{"compound": "tetragonal ordered RbCl0.8I0.2", "space_group": "P4/mmm", "method": "DFT-PBE", "ΔHf [eV atom⁻¹]": -1.79}
{"compound": "tetragonal As2Ni4Ti", "space_group": "P42/mnm", "system": "-1.5% axial strain in the [110] direction", "method": "DFT-PBE", "theoretical Eg [eV]": 0.00}
{"compound": "tetragonal O6Pb2RuTi", "space_group": "P4/mmm", "method": "MACE-MPA-0 (machine-learned potential)", "V/N [Å^3/atom]": 12.7}
{"compound": "wurtzite aluminum antimonide", "system": "-0.5% (11-20) biaxial strain", "experimental value": "unstrained AlSb (F-43m): highest zone-centre phonon = 319 cm⁻¹ (infrared reststrahlen reflectivity)", "method": "DFT-PBEsol", "remark": "without LO-TO splitting", "maximum zone-center phonon frequency (no LO-TO splitting) [cm^-1]": 322}